Computed values

PBE+D3(BJ) run on CdZnTe2 in P3m1, -0.75% biaxial strain in the (0001) plane finished: hole mass (harmonic mean over directions) = 0.204 m_e, energy relative to the unstrained cell = 0.877 meV/atom, mean in-plane stress, positive in tension = -0.608 GPa
PET-OMAD-S+D3(BJ) (machine-learned potential) run on 2H-tungsten diselenide in P63/mmc, (0001)-plane biaxial strain: +1.2% finished: volume = 19.2 Å³ per atom [experimental value: unstrained WSe2 (P63/mmc): volume = 20.26 Å³/atom (diffraction)]
r²SCAN run on LaBiAl2O6 in I-42m finished: calculated band gap = 3.04 eV
GGA-PBE run on HoAs (holmium arsenide) in Fm-3m (remark: not the ground state) finished: net moment = 1.92 μB per atom
vdW-DF run on Hf2ZrCr2N5 in I4/mmm finished: density of states within about 0.2 eV of the Fermi level = 0.353 states/eV per atom, spin polarisation near the Fermi level = 19.29 %, largest spin moment on one atom = 2.747 μB
r²SCAN run on Hf8C5 in R-3m, +2% biaxial strain in (0001), no Poisson relaxation finished: density of states within about 0.4 eV of the Fermi level = 0.382 states/eV per atom, energy relative to the unstrained cell = 17.13 meV/atom, mean in-plane stress, positive in tension = 8.703 GPa
GGA-PBEsol run on Zr2InB in P63/mmc, +3% shear, axes [11-20] and [1-100] finished: density of states within about 0.2 eV of the Fermi level = 0.726 states/eV per atom, energy relative to the unstrained cell = 3.377 meV/atom, shear stress = 1.826 GPa
DFT-LDA run on GeSnO4 in F-43m (remark: doubtful) finished: hole mass (harmonic mean over directions) = 2.265 m_e
GGA-PBEsol run on NbV2MoS6 in R3, (0001)-plane biaxial strain: +0.5% finished: strain normal to the (0001) plane = -0.561 %
PET-MAD-S 1.6 (machine-learned potential) run on ordered Hf0.25Zr0.375Ti0.375Si in Pmm2 finished: volume = 16.9 Å³ per atom
MACE-MPA-0 (machine-learned potential) run on MoP (molybdenum phosphide) in P-6m2, uniaxial [11-20] strain of -2% finished: volume = 14.0 Å³ per atom [experimental value: unstrained MoP (P-6m2): volume = 14.35 Å³/atom (diffraction)]
GGA-PBE run on ZrMnFe in Cm finished: lattice constant a = 8.552 Å, lattice constant b = 4.920 Å, lattice constant c = 8.167 Å, β of the conventional cell = 90.50 °